First-principles data

Calculations on face-centered cubic Co with DFT-PBE yield a density of states within about 0.2 eV of the Fermi level of 1.191 states/eV per atom, a mean Fermi velocity of 3.675 10⁵ m/s, a spin polarisation near the Fermi level of -74.49 %, a shear modulus (Hill average) of 99.89 GPa, a Young's modulus (Hill average) of 258.7 GPa and an elastic constant C11 of 287.9 GPa. In experiments on Co (Fm-3m), the Young's modulus is 199.7 GPa (β (fcc), 298 K) and the C11 is 225 GPa (298 K). In experiments on Co (ε, hcp, P63/mmc), the shear modulus is 77.3 GPa.